Simulation summary

formula & symmetry & case & theory & remark & result & measured \\
\hline
zinc telluride & - & - & PBEsol & - & cell volume per atom 27.9 Å^3/atom & volume 28.22 Å³/atom (diffraction) \\
Hg6MgZnS6Se2 & Cm & - & LDA & doubtful: it includes the strain energy of another functional's geometry & mixing energy relative to Hg3ZnS3Se and Hg3MgS3Se in the Pm structure 0.549 meV atom⁻¹ & - \\
InLiO & P4/mmm & (110) surface, 6.4 Å film & PW91 & - & electronic DOS in a window of about ±0.2 eV centered on the Fermi energy 0.187 states/eV per atom & - \\
CsAlO2 & I41/amd & under -1% of biaxial strain in the (001) plane & LDA & - & calculated largest E_g near the Fermi energy 4.386 eV; calculated electronic gap between occupied and empty levels 4.386 eV & - \\
rhombohedral gallium(III) fluoride & R-3c & - & GW (G₀W₀@PBEsol) & - & calculated band gap E_g 8.49 eV & band gap 9.8 eV \\
rhombohedral Ta2VMoO6 & R3 & - & r²SCAN+rVV10 & doubtful: it includes the strain energy of another functional's geometry & formation enthalpy -2.42 eV atom⁻¹ & - \\
tetragonal cadmium monoxide & P42/mnm & (100) facet, slab thickness = 9.2 Å & PBEsol & - & calculated min. direct gap 0.350 eV & bulk CdO (Fm-3m): smallest direct gap 2.28 eV \\
alpha-quartz silicon(IV) oxide & P3221 & neutral O-site vacancy (VO), 27-atom supercell, O-rich conditions & TPSS & doubtful: it includes the strain energy of another functional's geometry & E_form 5.24 eV & - \\
hexagonal WMo3N4 & P-6m2 & neutral Mo-site vacancy (VMo) (site 2 of 2), cell size N_atoms = 32 & PBE & - & electronic DOS in a window of about ±0.4 eV centered on the Fermi energy 0.401 states/eV per atom & - \\
phi-AgIn2 & - & Cd atom occupying an In lattice site (CdIn), x_Cd = 25% & WC & - & electronic DOS in a window of about ±0.4 eV centered on the Fermi energy 0.384 states/eV per atom & - \\
Sb4SeTe5 & P2/m & Cl substituting for Se, 1 in 4 & r²SCAN+D3(BJ) & doubtful & energy of substitution -0.34 eV & - \\
rhombohedral Ru3HgC & R-3m & - & PBEsol & doubtful & electronic DOS in a window of about ±0.4 eV centered on the Fermi energy 1.155 states/eV per atom & - \\